DFT-PBEsol predicts that Pd2Ti2SiGe (Pmn21, No. 31) has a formation energy of -0.86 eV/atom.

DFT-r2SCAN predicts that Pd2CaGeSi (I4mm, No. 107) has a formation energy of -0.78 eV/atom.

r²SCAN+rVV10 predicts that Zr6CN (P312, No. 149) (remark: doubtful: it includes the strain energy of another functional's geometry) has a formation energy of -0.80 eV/atom.

PET-OMAD-S (machine-learned potential) gives WC2 (R-3m, No. 166) a formation energy of 0.87 eV/atom.

DFT-r2SCAN gives B19 PtNb a formation energy of -0.70 eV/atom.

DFT-HSE06 predicts that BiSrHg4As (R3m, No. 160) ((1,1) superlattice) (remark: doubtful: it includes the strain energy of another functional's geometry) has a formation energy of -0.21 eV/atom.

DFT-PBEsol predicts that Ni3Ti2 (I4/mmm, No. 139) has a formation energy of -0.44 eV/atom.

DFT-r2SCAN gives MgSr3Se2S2 (P4mm, No. 99) ((2,2) superlattice) a formation energy of -2.09 eV/atom.

DFT-HSE06 predicts that PtMoSi (Pnma, No. 62) has a formation energy of -0.57 eV/atom.

RPA@r²SCAN predicts that VSiO2 (R-3m, No. 166) has a formation energy of -1.78 eV/atom.

DFT-r2SCAN predicts that Co3ScB2 (P6/mmm, No. 191) has a formation energy of -0.47 eV/atom.

DFT-HSE06 gives IrSrO3 (Cmcm, No. 63) a formation energy of -1.66 eV/atom.

SevenNet-0 (machine-learned potential) gives Mo2V (P-3m1, No. 164) a formation energy of -0.08 eV/atom.

DFT (LDA) predicts that LaLuK2F8 (P4/mmm) (1 + 1 superlattice) has a formation energy of -3.88 eV/atom.

DFT-r2SCAN gives 2H-CuYO2 a formation energy of -2.64 eV/atom.

PET-OMat-S (machine-learned potential) gives tetragonal iron disilicide a formation energy of -0.39 eV/atom. Measurements on it find a formation enthalpy of -77.8 kJ/mol (tetragonal).

DFT-r2SCAN predicts that AlTaSi (P21/m, No. 11) ((4,4) superlattice) has a formation energy of -0.26 eV/atom.

rSCAN gives TiSiO4 (I41md) (remark: doubtful: it includes the strain energy of another functional's geometry) a formation energy of -3.06 eV/atom.

RPA@r²SCAN predicts that VZnAlGa (I-4m2) (1 + 1 superlattice) has a formation energy of -0.16 eV/atom.

DFT-PBEsol predicts that In2Co (I4/mcm, No. 140) has a formation energy of -0.01 eV/atom.

PET-OMat-S (machine-learned potential) gives GaAlCu3NiHf2 (P3m1, No. 156) ((2,2) superlattice) a formation energy of -0.39 eV/atom.

DFT-r2SCAN gives Pb2Ir3Co3Ca4 (R-3m, No. 166) ((1,1) superlattice) (remark: doubtful: it includes the strain energy of another functional's geometry) a formation energy of -0.11 eV/atom.

PET-OMat-S (machine-learned potential) predicts that Co4Fe2AlGa (P4/mmm) (1 + 1 superlattice) has a formation energy of -0.29 eV/atom.

DFT-PBEsol predicts that AgNiCu4 (Amm2, No. 38) has a formation energy of 0.07 eV/atom.

DFT-PBEsol predicts that Cu2BaO2 (I41/amd, No. 141) has a formation energy of -1.36 eV/atom.

DFT-HSE06 predicts that GaAlCu2Te4 (I-4, No. 82) ((1,1) superlattice) has a formation energy of -0.47 eV/atom.

vdW-DF2 gives PtZrSi2 (Cmcm, No. 63) (remark: doubtful: it includes the strain energy of another functional's geometry) a formation energy of -0.46 eV/atom.

DFT-PBEsol predicts that AlNb6Sb (F4132, No. 210) ((2,2) superlattice) has a formation energy of -0.26 eV/atom.

DFT-r2SCAN gives B2 YMg a formation energy of -0.13 eV/atom. In experiments on it, the formation enthalpy is -25.3 kJ/mol (by calorimetry).

MS2 gives L11 AgPt a formation energy of -0.03 eV/atom.

DFT-HSE06 gives scheelite-type barium tungstate (I41/a, No. 88) a formation energy of -2.70 eV/atom. In the lab, it shows a formation enthalpy of -1703 kJ/mol (298 K).

DFT-PBEsol gives IrAl2 (Fm-3m) a formation energy of -0.65 eV/atom.